First-principles data

AuAgPb3 in C2 (-4.5% uniaxial strain along [001]) was studied in PET-MAD-S 1.6 (machine-learned potential), where its cell volume per atom equals 26.5 Å^3/atom.
Within DFT (PBEsol), Li4MnF7 in F-43m is found to have a cell volume per atom of 12.3 Å^3/atom.
δ-MoN in P63mc (ε_[0001] = -1.5%, uniaxial) was studied in MACE-MPA-0 (machine-learned potential), where its cell volume per atom equals 9.9 Å^3/atom. Experimentally, unstrained MoN (P63mc) has a volume of 10.01 Å³/atom (diffraction).
rock-salt SrO in Fm-3m was studied in PET-OMat-S (machine-learned potential), where its cell volume per atom equals 17.6 Å^3/atom. As measured, SrO (Fm-3m) has a volume of 17.19 Å³/atom (298 K, diffraction).